Calculated properties

Calculations on alpha-TeO2 (uniaxial [001] strain of +2%) with HSE06 yield a theoretical VBM–CBM gap of 4.18 eV. Measurements on unstrained TeO2 (P41212) find an optical gap of 3.5 eV.

Calculations on aluminum lithium fluoride (AlLiF6) (R-3) (fixed AlAgF6 cell) with WC (remark: doubtful: a missing or small moment may come from starting with too little spin, or none) yield a theoretical VBM–CBM gap of 0.00 eV.

Calculations on scandium indium nitride (Sc5InN6) (P4/mmm) (biaxial ε∥ = -1%, (001) plane) with HSEsol yield a theoretical VBM–CBM gap of 1.07 eV.

With PBEsol, we obtain for AgLi2AsI6 (R-3) a theoretical VBM–CBM gap of 1.62 eV.

With RS-DDH, we obtain for ilmenite-type LiNbO3 (R-3) (+2.25% uniaxial strain along [1-100]) a theoretical VBM–CBM gap of 6.08 eV. In the lab, unstrained LiNbO3 (R3c) shows an optical gap of 3.81 eV (powder, direct allowed Tauc fit, UV-Visible Tauc plot).

With DD-PBE0, we obtain for C18H10Cl2O2S2 (P-1) a theoretical VBM–CBM gap of 2.93 eV. When it is measured, the optical gap is 2.08 eV (295 K, optical spectroscopy).

Calculations on Rb5CuBiSb (R3m) with vdW-DF-cx yield a theoretical VBM–CBM gap of 0.38 eV.

With r2SCAN, we obtain for Ti4FeCo3 intermetallic (I4/mmm) (I4/mmm configuration, 42% heteroatomic pairs) a theoretical VBM–CBM gap of 0.00 eV.